Formula; Space group; System; Method; Remark; Formation enthalpy [eV atom⁻¹]; experiment
Pd2GeSi; Pmc2_1; -; GGA-PBE; -; -0.47; -
Hf2Ti2CN; P2; (2,2) superlattice; r²SCAN; doubtful: it includes the strain energy of another functional's geometry; -1.06; -
ZnIn2S4; -; ultrathin sheet; r2SCAN+D3(BJ); doubtful: it includes the strain energy of another functional's geometry; -0.75; -
CaPbCl4; R-3m; (2,2) superlattice; SevenNet-l3i5 (machine-learned potential); -; -1.78; -
SiSe2; I-42d; -; PW91; doubtful: it includes the strain energy of another functional's geometry; -0.41; SiSe2 (Ibam): formation enthalpy -180 kJ/mol (298 K, thermochemical tables)
CoNiSSe; P-6m2; (4,4) superlattice; MACE-MPA-0 (machine-learned potential); -; -0.22; -
ZnCdHg2S2Te2; P3m1; (1,1) superlattice; PET-OMat-S (machine-learned potential); -; -0.31; -
Co2NiPdGeSi3; Pm; (1,1) superlattice; r²SCAN; doubtful: it includes the strain energy of another functional's geometry; -0.38; -